First-principles data

Co₂PtPd (space group Cmmm) by r²SCAN => average DOS within approximately ±0.2 eV of the Fermi level 0.826 states/eV per atom, mean Fermi velocity ⟨vF⟩ 3.794 10⁵ m/s, degree of spin polarisation around EF -63.04 %, max. atomic spin moment ms 2.161 μ_B
Ge₅Si (space group P3m1) by PBE0 => calculated Eg (direct) 1.730 eV
Ba₂TiTaO₆ (space group P4/mmm), biaxially strained by +1.2% in the (100) plane by MACE-MPA-0 (machine-learned potential) => E_strained − E_unstrained 3.246 meV/atom, average in-plane stress (tensile positive) 3.077 GPa
In4Ga4SSe7 (space group Pm), +2.4% uniaxial strain along [010], other dimensions held by r²SCAN+D3(BJ) => direction-averaged hole mass mh (harmonic mean) 0.259 m_e, E_strained − E_unstrained 3.653 meV/atom, uniaxial stress (+ tensile, − compressive) 1.887 GPa
Pt3Ni3Al2 (space group Pmmm) by PBE => calculated VBM–CBM gap 0.00 eV
KO₃Cl phase II (space group R3m), in the KO₃Br lattice by GW (G0W0 from PBE) => calculated Eg (direct) 8.575 eV; vs expt.: unstrained KO3Cl (P21/m): band gap 8.0 eV (reflection and photoemission yield spectra)
MgZnO2 (space group Cm), -1.5% biaxial strain in the (001) plane by PBE+D3(BJ) => effective mass of electrons 0.26 m_e
AgNbS₃ (space group R3), ordered R3 structure with 50% unlike-atom pairs by PBEsol => total-energy difference E − E(ordered R3c) -44.91 meV/atom